Simulation summary

At the SCAN level, SnPbSi₄Ge₆ (space group Pm) (remark: doubtful: it includes the strain energy of another functional's geometry) shows a formation energy of 0.11 eV per atom.

At the DFT (PBE) level, α-Fe shows a density of states within about 0.4 eV of the Fermi level of 0.933 states/eV per atom, a spin polarisation near the Fermi level of 30.02 % and a largest spin moment on one atom of 2.097 μB. In the lab, it shows an ordered moment of 2.2 μB (for Fe, neutron scattering).

At the hybrid DFT (HSE06) level, a Si-on-Bi substitution in a sheet of BiSbTe₃ (12.5% Si) shows a calculated widest gap near the Fermi level of 0.457 eV, a calculated gap between filled and empty levels of 0.394 eV, a net spin moment of the cell of 1 μB and a largest spin moment on one atom of 0.155 μB.

According to DFT (r2SCAN), Pb substituting for Al (next to 2 As and 2 P) in Ga3Al3P5As (space group P1) (1 in 6) has a calculated widest gap near the Fermi level of 0.582 eV and a calculated gap between filled and empty levels of 0.000 eV.

At the DFT (PBE) level, a rutile RhO₂(1 0 0) slab (11.2 Å film) (remark: doubtful: it includes the strain energy of another functional's geometry) shows a surface energy of 1.45 J/m².

According to hybrid DFT (HSE06), a rutile TiO₂(1 0 0) slab (space group P4₂/mnm) (11.6 Å film) has an electron affinity of 5.13 eV. In experiments on TiO2 (rutile, P42/mnm), the electron affinity is 3.9 eV (approximate).

At the PET-OMAD-S (machine-learned potential) level, As substituting for Ge in B20 RuGe (space group P213) (1 in 16) shows a substitution energy of 0.21 eV.

According to SevenNet-0+D3(BJ) (machine-learned potential), the neutral In self-interstitial in spinel CdIn₂O₄ (space group Fd3̄m) (28-atom cell, from the pure elements) has a formation energy of 2.71 eV.

According to HSE06@PBE, the (110) surface of zinc-blende GaP (space group F-43m) (7.8 Å film) has a calculated band gap of 2.01 eV. As measured, bulk GaP (zincblende, F-43m) has a band gap of 2.27 eV (300 K).

At the PBE+D3 level, ordered Cd₀.₆Zn₀.₄Se₀.₈Te₀.₂ (space group Cm) shows an electron effective mass of 0.07 electron masses.

At the AM05 level, a δ′-Ti₂N(1 0 0) slab (4.1 Å film) shows a density of states within about 0.2 eV of the Fermi level of 0.556 states/eV per atom.

According to HSE06@PBE, a sheet of ordered MoS₀.₅Se₁.₅ (space group P2₁/m) (2 layers) has an ionization energy of 5.55 eV.

At the PBE+D3 level, an ordered InP₀.₅Sb₀.₅(112̄0) slab (space group P3m1) (6.7 Å film) (remark: doubtful: it includes the strain energy of another functional's geometry) shows a surface energy of 0.50 J/m².

At the LDA+SOC level, a sheet of BiSbSTe₂ (space group R3m) (1 layer) shows an electron affinity of 4.87 eV.

According to DFT (PBE), a Ga₃NAs₂(1 0 0) slab (space group Imm2) (5.7 Å film) has a surface energy of 0.59 J/m².

According to DFT (PBEsol), La₂CdSnO₆ (space group P2₁/c) has an electron effective mass of 0.60 electron masses.

At the DFT (LDA) level, a neutral vacancy on the N sublattice (next to 3 Ga and 1 In) in ordered In₀.₅Ga₀.₅N (space group R3m) (28-atom cell) shows a calculated widest gap near the Fermi level of 1.413 eV and a calculated gap between filled and empty levels of 0.000 eV. As measured, In0.5Ga0.5N (alloy, wurtzite, P63mc) has a band gap of 1.75 eV (film, 295 K, optical absorption).

At the DFT (PBE) level, a N-on-O substitution in rhombohedral NaNbO₃ (space group R3c) (16.7% N) shows a net spin moment of the cell of 1 μB and a largest spin moment on one atom of 0.499 μB.

At the DFT (PBEsol) level, the (111) surface of diamond-cubic Ge (space group Fd-3m) (16.4 Å film, hydrogen-capped) shows a distance between the film's outermost nuclei other than H of 13.81 Å and a shortest distance between two atoms other than H of 2.445 Å.

At the PET-MAD-S 1.6 (machine-learned potential) level, Ge₃Sb₂Se₃Te₃ (space group Cm) shows a formation energy of -0.09 eV per atom.

According to DFT (PBEsol), a GaBSb₂(112̄0) slab (space group R3m) (4.0 Å film) has a surface energy of 0.48 J/m².

At the r2SCAN+D3(BJ) level, a sheet of CdI2-type MgI₂ (space group P3̄m1) (3 layers) shows an electron affinity of 2.47 eV.

At the DFT (LDA) level, an Al₂NP(112̄0) slab (space group P3m1) (5.2 Å film) shows an ionization energy of 5.49 eV.

At the hybrid DFT (HSE06) level, an ordered Sn₀.₅Si₀.₅C(112̄0) slab (space group P6₃mc) (8.4 Å film) shows a calculated smallest direct gap of 1.116 eV.

At the DFT (PBE) level, a neutral Al antisite on the Sb site in InAlNSb (space group P3m1) (36-atom cell, from the pure elements) (remark: doubtful: it includes the strain energy of another functional's geometry) shows a formation energy of 0.62 eV.

According to DFT (PBE), Cd₂HfSiO₆ (space group Cm) has a formation energy of -2.09 eV per atom.

At the DFT (PBEsol) level, a HfSnS₄(1 1 0) slab (space group Imma) (10.2 Å film) shows a calculated band gap of 1.13 eV.

According to DFT (PBE), a neutral H interstitial in NbSiC2 (space group P63mc) (32-atom cell) has a largest shift of a host atom of 0.042 Å.

At the PBE+D3(BJ) level, a sheet of ordered TiNCl₀.₅Br₀.₅ (space group R3m) (3 layers) (remark: doubtful) shows an ionization energy of 5.18 eV.

According to r2SCAN+rVV10, MgPbS2 (space group Pmmn) has a calculated smallest direct gap of 1.830 eV.

At the PET-OMat-S (machine-learned potential) level, an ordered In₀.₅Ga₀.₅P₀.₅Sb₀.₅(112̄0) slab (space group R3m) (6.4 Å film) shows a surface energy of 0.31 J/m².

At the r2SCAN+D3(BJ)-ATM level, a sheet of 3R-MoS₂ (space group R3m) (4 layers) shows a hole mass (harmonic mean over directions) of 0.808 m_e.